Crystal, Symmetry, System, lab value, Method, Remark, Result
orthorhombic Cu3MnK4F12, Cmmm, -, -, r²SCAN, -, maximum site-projected spin moment 4.400 μB
tetragonal RhAl2, P4/mmm, -, -, GGA-PBE, -, density of electronic states g(E) within roughly 0.2 eV on either side of the Fermi level 0.423 states/eV per atom; average band velocity magnitude at EF 7.201 10⁵ m/s
Hf3Sn3N8, R3, -, -, GGA-PBEsol, -, elastic constant C33 194.3 GPa; elastic constant C44 29.64 GPa; Poisson's ratio νH in the Hill approximation 0.385; aggregate compressional wave velocity VP 4.359 km s⁻¹; polycrystalline shear wave velocity 1.884 km s⁻¹; θD from elastic constants 256.2 K
orthorhombic Sr2OF2, Cmmm, -, -, GGA-PBEsol, -, minimum optical phonon frequency ω_min at the Γ point (imaginary modes negative) -64.54 1/cm
tetragonal AlYN2, P-4m2, -, -, GGA-PBEsol, -, ε(0) 11.9
trigonal HgPbS2, P3m1, -, -, GGA-PBEsol, -, calculated smallest valence-to-conduction band gap at the same k-point 0.898 eV
triclinic V2HgP4O14, P-1, "under biaxial strain of -3% in the (010) plane, other dimensions fixed", -, GGA-PBE, -, maximum site-projected spin moment 1.421 μB
BiSbSe3, -, sheet, -, GGA-PBE, without LO-TO splitting, highest Γ-point phonon frequency 195 1/cm
MoSSe, P-3m1, -, -, GFN1-xTB (tight binding), doubtful: it relaxed to a cell whose proportions differ from the given one's by over 8%, isotropic shear modulus μ (Hill approximation) 22.35 GPa; E_VRH 57.95 GPa; elastic constant C11 135.7 GPa; elastic constant C12 35.85 GPa; elastic constant C13 10.24 GPa
GeSnS2Se2, -, 2D sheet, -, GGA-PBEsol, -, calculated smallest valence-to-conduction band gap at the same k-point 0.624 eV
Co3Pt, Pm-3m, at 5 GPa, -, DFT-LDA, -, density of electronic states g(E) within roughly 0.2 eV on either side of the Fermi level 1.283 states/eV per atom; average band velocity magnitude at EF 3.229 10⁵ m/s; spin polarisation near the Fermi level -51.11 %; maximum site-projected spin moment 1.639 μB
Al3PAs2, Imm2, +2% uniaxial strain along [010], -, r²SCAN, -, ε(0) 10.1
tetragonal SnCaCl4, P4/nmm, at a pressure of 1 GPa, -, GLLB-SC, -, hole effective mass (harmonic mean over directions) 1.835 mₑ
Ta3WC4, C2/m, C2/m order with 46% unlike pairs, -, PET-MAD-S 1.6 (machine-learned potential), -, relative energy vs. the C2/m ordering with 42% heteroatomic pairs 2.827 meV per atom
hexagonal diamond silicon, P63/mmc, -, "Si (Fd-3m): volume 20.02 Å³/atom (298 K, diffraction)", rSCAN, -, volume per atom 20.1 A^3/atom
hcp copper, -, -, Cu (Fm-3m): bulk modulus 137 GPa (300 K), PET-OMat-S (machine-learned potential), -, compression modulus 143 GPa